Calculations on Ti2O2N (P-3m1) with r²SCAN+rVV10 yield an atomic volume of 10.4 Å3/atom.
With r²SCAN+rVV10, we obtain for the cesium sulfide Cs2S3 (Cmc21) an atomic volume of 33.4 Å3/atom. Experimentally, it has a volume of 34.21 Å³/atom (diffraction).
With r²SCAN+rVV10, we obtain for Cs2PdI4 (I4/mmm) an atomic volume of 49.0 Å3/atom.
Calculations on NaReO4 (I41/a) with HSE06 yield an atomic volume of 14.5 Å3/atom.
Calculations on Sr3AsN (Pnma) with HSEsol yield an atomic volume of 25.5 Å3/atom.
Calculations on the niobium vanadium nitride NbVN (P4/nmm) (NM calculation) with r2SCAN yield an atomic volume of 11.6 Å3/atom.
Calculations on the francium hafnium chloride Fr2HfCl6 (Fm-3m) with HSEsol yield an atomic volume of 33.0 Å3/atom.
With PBE, we obtain for BaHf(BO3)2 (P21/m) an atomic volume of 12.5 Å3/atom. In the lab, BaHf(BO3)2 (R3c) shows a volume of 13.00 Å³/atom (295 K, diffraction).